We ran GGA-PBE on tetragonal Pb₅SSe₄ (space group I4/mmm, #139) ((110) plane strained biaxially by -0.75%) and found that its mean atomic volume is 29.4 A^3/atom.
We ran GGA-PBEsol on rhombohedral Bi (space group R-3m, #166) ((0001) plane strained biaxially by -0.75%) and found that its mean atomic volume is 34.1 A^3/atom. Experimentally, unstrained Bi (R-3m) has a volume of 34.99 Å³/atom (4 K, diffraction).
When HfTi3N4 (space group C2/m) (+3% biaxial strain in the (001) plane) is calculated with GGA-PBE, the mean atomic volume is 10.6 A^3/atom.
We ran r²SCAN on CuBiOTe (space group P4/nmm) and found that its mean atomic volume is 19.6 A^3/atom.